According to DFT-r2SCAN, Ba5O18PbSr2Ta4 [P-6] has a volume per atom of 16.4 Å^3/atom.
According to DFT-r2SCAN, CaNi2Si [Pmmn] has a volume per atom of 16.8 Å^3/atom. In the lab, CaNi2Si (P63/mmc) shows a volume of 17.16 Å³/atom (diffraction).
According to DFT-PBEsol, ordered Ta2W0.5Mo0.5 [P4/mmm] has a volume per atom of 16.8 Å^3/atom.
At the DFT-HSE06 level, ordered SnCdSe1.5Te0.5 [Pm] shows a volume per atom of 32.5 Å^3/atom.
According to optB88-vdW, ordered Mg0.25Cd0.75S0.75Se0.25 [P3m1] (at 4 GPa) has a volume per atom of 24.6 Å^3/atom.
At the DFT-r2SCAN level, Al4As4BSb [Imm2] shows a volume per atom of 22.2 Å^3/atom.
At the r2SCAN+rVV10 level, CoHg2Ni [P4/mmm] (remark: not the ground state) shows a volume per atom of 15.3 Å^3/atom.
According to DFT (LDA), ordered Mg0.25Cd0.5Zn0.25O [P3m1] has a volume per atom of 13.6 Å^3/atom.
At the DFT-PBEsol level, BaBr3H3O3Sr2 [R3] shows a volume per atom of 19.8 Å^3/atom.
At the DFT (LDA) level, ScHf2Cu3 [P4/mmm] shows a volume per atom of 15.6 Å^3/atom.
At the DFT (LDA) level, B3P2Sb [Imm2] shows a volume per atom of 13.1 Å^3/atom.
At the DFT-PBEsol level, delafossite AgAlO2 [R-3m] shows a volume per atom of 11.0 Å^3/atom. In experiments on AgAlO2 (P63/mmc), the volume is 11.09 Å³/atom (diffraction).
According to PET-OMat-S (machine-learned potential), CuRh5 [P4/mmm] (at 4 GPa) has a volume per atom of 13.5 Å^3/atom.
At the PET-OMat-S (machine-learned potential) level, ordered HfTe0.5Se0.5 [Pc] shows a volume per atom of 21.7 Å^3/atom.
According to rSCAN, Si [Ia-3] has a volume per atom of 18.4 Å^3/atom. Experiment gives it a volume of 18.26 Å³/atom (diffraction).
According to DFT-r2SCAN, AuIRb2 [Fm-3m] has a volume per atom of 39.4 Å^3/atom.